Calculated properties

crystal  space group  system  theory  remark  result  observed
tetragonal Ti4FeAl5  P4/mmm, tetragonal  -  GGA-PBEsol  -  N(E) within ~0.2 eV of E_F 0.923 states/eV per atom  -
Sr2HgAsSb  Cmc21  -  GW (G0W0@r2SCAN)  -  theoretical energy gap 0.43 eV  -
cubic MgMnAu2  Fm-3m, cubic  -  HSE  -  theoretical energy gap 0.00 eV  -
rhombohedral Cd3HgS2Se2  R3m, rhombohedral  biaxial ε_∥ = +0.8%, (11-20) plane  r²SCAN  -  volume per atom 27.5 Å^3/atom  -
hexagonal Sc4AlC2Pb  P-6m2, hexagonal  -  HSE  -  N(E) within ~0.2 eV of E_F 0.189 states/eV per atom; isotropic shear modulus μ (Hill approximation) 67.13 GPa; Hill-averaged Young's modulus 163.3 GPa; C11 198.9 GPa; C12 67.43 GPa; C13 30.04 GPa  -
orthorhombic MgPbSeTe  Pmm2, orthorhombic  -  PET-MAD-S 1.6 (machine-learned potential)  without LO-TO splitting  maximum zone-center phonon frequency (no LO-TO splitting) 262 cm⁻¹  -
tetragonal nickel(II) niobate  P42/mnm, tetragonal  -  HSE  -  magnetic moment per atom 0.22 μB per atom  -
monoclinic BaSi4O9  C2, monoclinic  -  HSE  -  bulk elastic modulus 157 GPa  -
orthorhombic RuNi4Si5  Cmmm, orthorhombic  -  vdW-DF2  doubtful: it includes the strain energy of another functional's geometry  formation energy from the elements 0.08 eV atom⁻¹  -
hexagonal LaPd  P63/mmc, hexagonal  -  HSE12s+SOC  -  theoretical energy gap 0.00 eV  -
TaNbSe  P4mm  P4mm order with 54% unlike pairs  mTASK  -  N(E) within ~0.4 eV of E_F 0.477 states/eV per atom  -
trigonal NbPt2Se3Te3  P3m1, trigonal  -  rev-vdW-DF2  -  N(E) within ~0.2 eV of E_F 0.498 states/eV per atom  -
cubic palladium  Fm-3m, cubic  biaxial ε_∥ = -1.5%, (111) plane  r²SCAN  -  volume per atom 14.8 Å^3/atom  unstrained Pd (Fm-3m): volume 14.75 Å³/atom (diffraction)
orthorhombic C2H2N2S  Pnma, orthorhombic  at a pressure of 8 GPa  MACE-MPA-0+D3(BJ) (machine-learned potential)  -  lowest zone-centre optic mode frequency (negative when imaginary) 67.91 cm⁻¹  -
trigonal Fe6BN2  P-31m, trigonal  at a pressure of 15 GPa  vdW-DF-cx  -  N(E) within ~0.2 eV of E_F 1.110 states/eV per atom; spin polarization P close to the Fermi level -45.86 %; max. atomic spin moment m_s 1.398 μB  -
CdI2-type silicon(IV) sulfide  P-3m1, trigonal  -  rVV10  -  bulk elastic modulus 46 GPa  -